Calculations on β-Si3N4 (at 15 GPa) with rSCAN yield an orientationally averaged effective hole mass (harmonic average) of 0.988 m₀.
With DFT (r2SCAN), we obtain for L12 TiZn3 [Pm-3m] an electronic DOS in a window of about ±0.2 eV centered on the Fermi energy of 0.748 states/eV per atom, a mean Fermi velocity ⟨vF⟩ of 3.746 10⁵ m/s, a G_Hill of 46.21 GPa, a polycrystalline Young's modulus (Hill) of 122.0 GPa, a second-order elastic constant C11 of 136.9 GPa and a second-order elastic constant C12 of 101.0 GPa.
Calculations on 3C-SiC (under biaxial strain of -2% in the (111) plane) with CHGNet 0.3.0 (machine-learned potential) yield an atomic volume of 10.2 Å3/atom. When unstrained SiC (F-43m) is measured, the volume is 10.35 Å³/atom (diffraction).
Calculations on BiCuK2Br6 [Fm-3m, no. 225] (keeping the K2CuBiI6 lattice) with PBEsol+D3(BJ) yield a calculated Eg of 0.66 eV.
With DFT (PBE), we obtain for WO3 [Pm-3m, no. 221] (under biaxial strain of +3% in the (001) plane) a strain energy Es of 45.56 meV atom⁻¹ and an average in-plane stress (σxx + σyy)/2 (tensile > 0) of 16.14 GPa.
Calculations on WNiF6 [R-3, no. 148] with PW91 (remark: doubtful) yield a calculated Eg of 0.00 eV.
Calculations on NiSi [P63/mmc, no. 194] (wurtzite starting geometry) with DFT (r2SCAN) yield an electronic DOS in a window of about ±0.2 eV centered on the Fermi energy of 0.421 states/eV per atom.
With DFT (PBE), we obtain for ordered Ta0.5Nb0.5C [P-6m2, no. 187] an electronic DOS in a window of about ±0.2 eV centered on the Fermi energy of 0.812 states/eV per atom and a mean Fermi velocity ⟨vF⟩ of 3.551 10⁵ m/s.